CrW3Cu4Al4 (I4mm) by DFT (PBEsol) -> bulk modulus 177 GPa
trigonal Ga3AlN4 (#156), biaxially strained by +2.4% in the (0001) plane by DD-r²SCANH -> calculated smallest direct gap 3.789 eV; vs lab value: Ga3AlN4 (alloy, P63mc): band gap 3.95 eV (film, 106 nm, 300 K, spectroscopic ellipsometry)
trigonal Ba3SSe2 (#164) by MACE-MPA-0+D3(BJ) (machine-learned potential) -> shear modulus (Hill average) 25.31 GPa, Young's modulus (Hill average) 63.80 GPa, elastic constant C11 75.82 GPa, elastic constant C12 25.10 GPa, elastic constant C13 31.78 GPa, elastic constant C33 70.24 GPa
cubic ZrC by DFT (PBEsol) -> volume 12.7 Å³/atom; vs lab value: volume 12.98 Å³/atom (298 K, diffraction)
monoclinic K3MgZnBiO6 (#5) by MS1 -> calculated band gap 2.16 eV
rhombohedral Sc5Al3N8 (#166) by r2SCAN meta-GGA -> lattice constant a 3.074 Å, lattice constant c 59.85 Å, density 4.248 g/cm³, mean distance to the nearest neighbour 2.150 Å
LiAgIn2Te4 (I-4), on the lattice of LiAgGa2Te4 by HSE06 hybrid DFT -> calculated smallest direct gap 1.932 eV
tetragonal SrCd3S4 (#123) by AK13 -> mean electronic relative permittivity 6.046, long-wavelength refractive index (mean over directions) 2.459
In4P3Sb (Amm2), +0.75% biaxial strain in the (100) plane by PET-MAD-S 1.6 (machine-learned potential) (remark: without LO-TO splitting) -> top optical phonon 303 cm-1
hexagonal MoO3 (#173), biaxially strained by -1.2% in the (10-10) plane by DFT (PBEsol) -> energy relative to the unstrained cell 2.047 meV/atom, mean in-plane stress, positive in tension -2.288 GPa
monoclinic HfZr2BC (#15) by HSE06 hybrid DFT -> bulk modulus 156 GPa
Sr2CdAsSb (Cmc21), +0.5% biaxial strain in the (010) plane by r2SCAN meta-GGA (remark: without LO-TO splitting) -> top optical phonon 165 cm-1